| compound | symmetry | system | theory | result | experiment |
|---|---|---|---|---|---|
| Cr4AgCdSe8 | F-43m | - | GGA-PBEsol | formation energy from the elements -0.44 eV/atom | - |
| Zr$_{4}$Se$_{3}$Te$_{5}$ | - | nanosheet | r2SCAN+rVV10 | CBM depth below vacuum 4.94 eV | - |
| platinum diselenide | No. 58 | - | GGA-PBEsol | mean density of states in a window of roughly ±0.2 eV centred on E$_{F}$ 0.537 states/eV per atom | - |
| Y$_{4}$SeO$_{2}$ | No. 166 | +1% biaxial strain in the (11-20) plane | PET-OMat-S (machine-learned potential) | volume 20.0 Å³ per atom | - |
| Mg$_{4}$P$_{2}$ClI | No. 166 | - | r²SCAN | directionally averaged hole effective mass (harmonic mean) 0.460 mₑ | - |
| delafossite silver gallium oxide | No. 166 | -0.8% uniaxial strain along [0001] | CHGNet 0.3.0 (machine-learned potential) | E$_{strained}$ − E$_{unstrained}$ 0.730 meV per atom; σ$_{uniaxial}$ (tensile > 0) -2.458 GPa | - |
| yttrium lanthanum oxide YLa$_{3}$O$_{6}$ | No. 148 | - | r²SCAN | volume 17.6 Å³ per atom | - |
| Zr-W-Mn compound Zr$_{4}$WMn$_{5}$ | No. 123 | on the lattice of Ti4WMn5 | r²SCAN | mean density of states in a window of roughly ±0.2 eV centred on E$_{F}$ 0.629 states/eV per atom; DOS spin polarization near E$_{F}$ -42.05 %; G$_{VRH}$ 98.78 GPa; E$_{VRH}$ 265.8 GPa; C11 494.7 GPa; C12 194.3 GPa | - |
| silver bismuth disulfide | No. 166 | - | GGA-PBEsol | volume 21.2 Å³ per atom | AgBiS2 (P-3m1): volume 22.79 Å³/atom (diffraction) |
| arsenous chloride | No. 148 | at 6 GPa | HSE06+D3 | lattice parameter along the a axis 5.979 Å; c 17.41 Å; mass per unit volume 3.351 g/cm^3; average nearest-neighbour interatomic distance 2.204 Å; shortest As–neighbor distance in the first coordination shell 2.204 Å; maximum distance from As to its first-shell neighbors 2.204 Å | - |
| Ti3S3Se2Te | P3m1 | - | optPBE-vdW | mean density of states in a window of roughly ±0.2 eV centred on E$_{F}$ 0.674 states/eV per atom | - |
| MgSn2CdTe4 | P2/m | - | BEEF-vdW | G$_{VRH}$ 19.16 GPa; E$_{VRH}$ 49.36 GPa; Poisson's ratio from the Hill-averaged bulk and shear moduli 0.288; longitudinal sound speed in the polycrystalline material 3.316 km s⁻¹; polycrystalline shear wave velocity 1.810 km s⁻¹; Θ$_{D}$ (elastic) 190.5 K | - |
| GePb8C | R3m | - | GGA-PBEsol | formation energy from the elements 0.68 eV/atom | - |
| Cu$_{2}$MgSiS$_{4}$ | No. 121 | - | PBEsol+U | volume 18.7 Å³ per atom | Cu2MgSiS4 (Pmn21): volume 18.83 Å³/atom (293 K, diffraction) |
| V-Al compound V$_{5}$Al | No. 12 | - | PET-OMat-S (machine-learned potential) | bulk modulus B$_{0}$ 158 GPa | - |
| rubidium potassium copper carbide RbKCu$_{2}$C$_{4}$ | No. 115 | at 2 GPa | GGA-PBEsol | directionally averaged hole effective mass (harmonic mean) 4.003 mₑ | - |